Simulation summary

rutile SnO2 (space group P42/mnm), +1% biaxial strain in the (110) plane by HSEsol -> computed electronic band gap 2.5 eV [experimental value: unstrained SnO2 (P42/mnm): band gap = 3.6 eV (bulk)]
Sc2GaAlO6 (space group R3, #146), biaxially strained by +3% in the (0001) plane by MS2 -> computed electronic band gap 4.6 eV
In2PSb (space group P-4m2, #115) by mBJ -> computed electronic band gap 0.4 eV
scheelite-type KO4I by PBE -> computed electronic band gap 2.3 eV
monoclinic dirubidium molybdate by PBEsol0 -> computed electronic band gap 6.7 eV
BeSc3PS4 (space group P-43m, #215) by GW (G₀W₀@PBE) -> computed electronic band gap 2.3 eV
carborundum (SiC) (space group R3m, #160) by HSE06@PBE -> computed electronic band gap 2.2 eV [experimental value: SiC (3C): band gap = 2.3 eV (indirect; same value listed for 0 K and room temperature)]
HfZrS4 (space group P-3m1, #164) by HSE06 -> computed electronic band gap 1.5 eV
YGa2AlN4 (space group Pm, #6) by HSE06@PBE -> computed electronic band gap 2.8 eV
GaAl2N3 (space group P3m1, #156) by GW (G₀W₀@PBE) -> computed electronic band gap 4.2 eV [experimental value: GaAl2N3 (alloy, P63mc): band gap = 4.87 eV (film, optical transmittance and reflectance)]
In2Ge2O5 (space group P-3m1, #164) by LDA -> computed electronic band gap 0.3 eV
BeZnSe2 (space group P3m1, #156), +4.5% [1-100]/[0001] shear strain by PBEsol -> computed electronic band gap 2.2 eV
Lu4Y2O9 (space group R3, #146), with the lattice vectors of La4Y2O9 by PBEsol -> computed electronic band gap 3.2 eV
In4P3Sb (space group P3m1) by LAK -> computed electronic band gap 0.0 eV
TiGeO4 (space group Cmmm, #65), with the lattice vectors of SiGeO4 by rSCAN -> computed electronic band gap 2.0 eV
Hf3ZrNb2N6 (space group P3m1, #156), biaxially strained by -1% in the (0001) plane by PBE -> computed electronic band gap 0.0 eV
L12 CuPt3 (space group Pm-3m) by WC -> computed electronic band gap 0.0 eV
AsSbSeTe2, sheet by PBEsol -> computed electronic band gap 0.7 eV
Be2Mn (space group P63/mmc) by SCAN -> computed electronic band gap 0.0 eV
YScSb4 (space group Amm2, #38) by PBE -> computed electronic band gap 0.0 eV
Ga3PAs2 (space group P3m1, #156) by PBE+D3(BJ) -> computed electronic band gap 0.9 eV
Ge5SiN8 (space group I-4, #82), biaxially strained by -1.5% in the (001) plane by LDA -> computed electronic band gap 2.1 eV
TaCrC2 (space group P3m1, #156), with the lattice vectors of TaCrN2 by PBE -> computed electronic band gap 0.0 eV
TaNbO5 (space group Pmn21, #31), ε_[001] = +3%, uniaxial by PBE0@PBE -> computed electronic band gap 4.7 eV